Computed values

## rutile PbO₂
DFT-r2SCAN results
atomic volume: 14.1 Å3/atom
expt.: volume 13.88 Å³/atom (diffraction)

## ZnAlON (space group Pca21)
r2SCAN+rVV10 results
atomic volume: 10.9 Å3/atom

## monoclinic scandium selenide Sc₅Se₆ (space group C2/m)
DFT-r2SCAN results
atomic volume: 21.9 Å3/atom

## hexagonal molybdenum telluride MoTe₂ (space group P6₃/mmc)
HSE06+D3 results
atomic volume: 22.9 Å3/atom
expt.: volume 24.96 Å³/atom (diffraction)

## tetragonal calcium cadmium selenide CaCdSe₂ (space group P-4m2)
r2SCAN+rVV10 results
atomic volume: 31.5 Å3/atom

## orthorhombic tungsten iron boride WFeB (space group Pnma)
DFT-r2SCAN results
atomic volume: 10.4 Å3/atom

## LaRuGa2 (space group Cmcm)
DFT-r2SCAN results
atomic volume: 19.9 Å3/atom

## V₂SnC MAX phase (space group P6₃/mmc), without spin polarization
DFT-r2SCAN results
atomic volume: 13.5 Å3/atom

## rutile HfO2 (space group P42/mnm)
B3LYP results
atomic volume: 12.8 Å3/atom
expt.: HfO2 (P21/c): volume 11.53 Å³/atom (diffraction)

## monoclinic Cu2 Ge1 S3 Te1 Zn1 (space group Cm)
DFT-r2SCAN results
atomic volume: 20.4 Å3/atom

## monoclinic Rb2 S3 Si1 (space group C2/m)
DFT-HSE06 results
atomic volume: 30.8 Å3/atom
expt.: volume 29.48 Å³/atom (296 K, diffraction)

## cubic LuScRu₂ intermetallic (space group Fm-3m)
DFT-PBEsol results
atomic volume: 16.8 Å3/atom

## tetragonal samarium palladium arsenide SmPd₅As (space group P4/mmm)
DFT-r2SCAN results
atomic volume: 17.2 Å3/atom

## rhombohedral Ge1 K2 O6 Te1 (space group R3)
DFT-HSE06 results
atomic volume: 14.3 Å3/atom

## orthorhombic calcium aluminum antimonide Ca₅Al₂Sb₆ (space group Pbam)
HSE06+D3 results
atomic volume: 27.4 Å3/atom

## orthorhombic cerium osmium rhodium boride CeOs₂RhB₂ (space group Cmmm)
DFT-r2SCAN results
atomic volume: 13.4 Å3/atom